According to optB88-vdW, post-perovskite calcium iridate has a unit-cell parameter a of 3.196 angstrom, a length of lattice vector b of 9.795 angstrom and a cell parameter along the c axis of 7.319 angstrom. As measured, it has a = 3.136, b = 9.883, c = 7.299 Å (293 K, diffraction, on the paper's own axes).
According to optB86b-vdW, CsTmCdTe3 (Cmcm) has a unit-cell parameter a of 4.446 angstrom, a length of lattice vector b of 16.699 angstrom and a cell parameter along the c axis of 11.660 angstrom. In experiments on CsTmCdTe3 (Cmcm), a = 4.457, b = 16.824, c = 11.696 Å (293 K, diffraction, on the paper's own axes).
According to r2SCANh, gadolinium copper oxide (I4/mmm) has a unit-cell parameter a of 3.878 angstrom and a cell parameter along the c axis of 11.839 angstrom. Measurements on it find a = 3.89, c = 11.85 Å (tetragonal).
According to RPBE, rubidium iron molybdate (P-3m1) has a unit-cell parameter a of 5.803 angstrom and a cell parameter along the c axis of 8.376 angstrom. In experiments on it, a = 5.69, c = 7.48 Å.
At the r2SCAN level, LaV2Al20 (Fd-3m) shows a unit-cell parameter a of 14.488 angstrom. In experiments on LaV2Al20 (Fd-3m), a = 14.623 Å (293 K, diffraction).
At the PBE level, monoclinic gallia shows a unit-cell parameter a of 12.455 angstrom, a length of lattice vector b of 3.083 angstrom, a cell parameter along the c axis of 5.877 angstrom and a unit cell parameter beta of 103.70 deg. Experimentally, Ga2O3 (C2/m) has a = 12.214, b = 3.037, c = 5.798 Å (beta (monoclinic), on the paper's own axes).
At the B3LYP level, CsCl-type nickel monoaluminide shows a unit-cell parameter a of 2.891 angstrom. When it is measured, a = 2.88 Å (CsCl type, 298 K).
According to PBE, sulvanite (Cu3VS4) has a unit-cell parameter a of 5.435 angstrom. Measurements on it find a = 5.391 Å (X-ray diffraction).
According to r2SCAN0, dipalladium silicide (P-62m) has a unit-cell parameter a of 6.415 angstrom and a cell parameter along the c axis of 3.487 angstrom. Experimentally, it has a = 6.528, c = 3.437 Å (Fe2P type).
According to rev-vdW-DF2, Li3NiCoMnO6 (C2) has a unit-cell parameter a of 4.968 angstrom, a length of lattice vector b of 8.601 angstrom, a cell parameter along the c axis of 4.997 angstrom and a unit cell parameter beta of 109.47 deg.
According to PBEsol, Ba2In2Se5 (Pbca) has a unit-cell parameter a of 12.208 angstrom, a length of lattice vector b of 13.540 angstrom and a cell parameter along the c axis of 13.095 angstrom. Measurements on Ba2In2Se5 (Pbca) find a = 12.225, b = 13.657, c = 13.182 Å (diffraction, on the paper's own axes).
According to PBEsol, GaCl3 (C2/m) has a unit-cell parameter a of 12.643 angstrom, a length of lattice vector b of 6.967 angstrom, a cell parameter along the c axis of 7.284 angstrom and a unit cell parameter beta of 127.78 deg.
At the r2SCAN+rVV10 level, defect chalcopyrite mercury selenogallate shows a unit-cell parameter a of 5.756 angstrom and a cell parameter along the c axis of 10.782 angstrom. When it is measured, a = 5.715, c = 10.78 Å (defect chalcopyrite, 298 K).
At the r2SCANh level, ScNi (Pm-3m) shows a unit-cell parameter a of 3.142 angstrom. In the lab, it shows a = 3.171 Å (diffraction).
According to rVV10, zinc blende beryllium selenide (F-43m) has a unit-cell parameter a of 5.207 angstrom. Experimentally, it has a = 5.14 Å (cF8).
According to PBE0, YNiAl (P-62m) has a unit-cell parameter a of 6.979 angstrom and a cell parameter along the c axis of 3.862 angstrom. Experimentally, YNiAl (P-62m) has a = 7.04, c = 3.84 Å (ZrNiAl type).
At the RPBE level, AlB2-type manganese diboride (P6/mmm) shows a unit-cell parameter a of 3.018 angstrom and a cell parameter along the c axis of 2.988 angstrom. Experiment gives it a = 3.009, c = 3.037 Å (hexagonal).
At the optB88-vdW level, Cs2Hg6S7 (P42nm) shows a unit-cell parameter a of 14.182 angstrom and a cell parameter along the c axis of 4.222 angstrom. As measured, it has a = 13.958, c = 4.159 Å (tetragonal).
At the r2SCAN+rVV10 level, Zr2InC MAX phase (P63/mmc) shows a unit-cell parameter a of 3.354 angstrom and a cell parameter along the c axis of 14.975 angstrom. Experimentally, it has a = 3.34, c = 14.91 Å (MAX phase).
According to PBE+D3, sodium lutetium sulfide (R-3m) has a unit-cell parameter a of 3.855 angstrom and a cell parameter along the c axis of 19.570 angstrom. In experiments on it, a = 3.891 Å (X-ray diffraction).
According to RPBE, hexagonal close-packed osmium has a unit-cell parameter a of 2.764 angstrom and a cell parameter along the c axis of 4.360 angstrom. When Os (P63/mmc) is measured, a = 2.735, c = 4.319 Å (hcp, 293 K).
According to PBEsol, chalcopyrite AIS has a unit-cell parameter a of 5.803 angstrom and a cell parameter along the c axis of 11.341 angstrom. In experiments on it, a = 5.879, c = 11.203 Å (chalcopyrite).
At the PBE level, Re3B (Cmcm) shows a unit-cell parameter a of 2.905 angstrom, a length of lattice vector b of 9.397 angstrom and a cell parameter along the c axis of 7.337 angstrom. As measured, it has a = 2.89, b = 9.313, c = 7.258 Å (diffraction, on the paper's own axes).
According to r2SCAN, CuSCN (Pbca) has a unit-cell parameter a of 6.573 angstrom, a length of lattice vector b of 10.957 angstrom and a cell parameter along the c axis of 7.131 angstrom. Experiment gives it a = 6.662, b = 10.994, c = 7.224 Å (diffraction, on the paper's own axes).
At the rev-vdW-DF2 level, hexagonal Pd2Ge (P-62m) shows a unit-cell parameter a of 6.762 angstrom and a cell parameter along the c axis of 3.434 angstrom. When Pd2Ge (P-62m) is measured, a = 6.712, c = 3.408 Å (Fe2P type).
According to AM05, mixed-valence perovskite CsAuI3 has a unit-cell parameter a of 8.307 angstrom and a cell parameter along the c axis of 12.337 angstrom. In the lab, it shows a = 8.285, c = 12.085 Å (tetragonal distorted perovskite, single crystal, 298 K, single-crystal X-ray diffraction).
At the optB88-vdW level, marcasite ruthenium diphosphide shows a unit-cell parameter a of 5.154 angstrom, a length of lattice vector b of 5.943 angstrom and a cell parameter along the c axis of 2.921 angstrom. Experimentally, it has a = 5.117, b = 5.891, c = 2.871 Å (diffraction, on the paper's own axes).
At the RPBE level, spherocobaltite (cobalt(II) carbonate) shows a unit-cell parameter a of 4.746 angstrom and a cell parameter along the c axis of 15.419 angstrom. As measured, CoCO3 (R-3c) has a = 4.658, c = 14.958 Å (calcite type (cobalticalcite), 299 K, X-ray diffraction).
According to LDA, indium(III) hydroxide (R-3) has a unit-cell parameter a of 11.059 angstrom and a cell parameter along the c axis of 6.717 angstrom.
According to MS2, L12 ZrRh3 has a unit-cell parameter a of 3.915 angstrom. Experimentally, ZrRh3 (Pm-3m) has a = 3.927 Å.
According to BLYP, samarium orthochromite (Pnma) has a unit-cell parameter a of 5.651 angstrom, a length of lattice vector b of 7.763 angstrom and a cell parameter along the c axis of 5.424 angstrom. Experimentally, SmCrO3 (Pnma) has a = 5.488, b = 7.626, c = 5.354 Å (powder, X-ray diffraction, on the paper's own axes).
At the HSE06 level, high-temperature Ru2Ge3 shows a unit-cell parameter a of 5.706 angstrom and a cell parameter along the c axis of 9.230 angstrom. In the lab, Ru2Ge3 (P-4c2) shows a = 5.709 Å (tetragonal Ru2Si3 type, x-ray diffraction).